Computed values

| formula | symmetry | case | theory | mean atomic volume [Å^3/atom] | measured |
|---|---|---|---|---|---|
| BaSrHfZrO6 | Pmmm, No. 47 | - | MACE-MPA-0 (machine-learned potential) | 14.8 | - |
| orthorhombic tridymite (SiO2) | C2221 | - | PET-OMat-S (machine-learned potential) | 15.6 | volume 15.08 Å³/atom (diffraction) |
| MgZnO2 | P3m1 | - | DFT-PBE | 12.3 | - |
| GaInPSb | Pmm2 | -1% biaxial strain in the (001) plane | PET-OMAD-S (machine-learned potential) | 26.5 | - |
| Ta2NbN3 | P3, No. 143 | -2.4% strain applied along the [11-20] axis | DFT-PBEsol | 11.1 | - |
| Cu3Au-type PtNi3 | - | under an applied pressure of 8 GPa | DFT (LDA) | 11.0 | - |
| Sn2Ge3Si3 | Pm | - | DFT-PBE | 25.2 | - |
| In3N2P | P3m1, No. 156 | - | DFT-PBEsol | 18.4 | - |